Benchmark for MgAl2S4 (Pnma)

Band gap. Calculations give 4.06 eV with HSE06@PBE, 2.95 eV with PBEsol, 4.85 eV with an optimally tuned hybrid, 4.15 eV with r2SCANh, 3.98 eV with HSEsol, 4.06 eV with HSE06, 4.77 eV with DD-r2SCANH, 4.83 eV with GW (G0W0@r2SCAN), 3.53 eV with r2SCAN and 3.48 eV with r2SCAN+rVV10. Experiment gives 4.33 eV (optical gap, at 13 K, by optical absorption, on a single crystal), 4.33 eV (single crystal, 13 K, optical absorption) and 4.14 eV (single crystal, 300 K, optical energy gap).

Volume. Calculations give 19.16 Å³/atom with HSE06, 18.76 Å³/atom with PET-OMat-S+D3(BJ) (machine-learned potential), 19.11 Å³/atom with r2SCANh, 18.77 Å³/atom with HSEsol, 19.21 Å³/atom with r2SCAN, 19.03 Å³/atom with r2SCAN+rVV10 and 18.95 Å³/atom with PBEsol. Measurements give 19.10 Å³/atom (diffraction).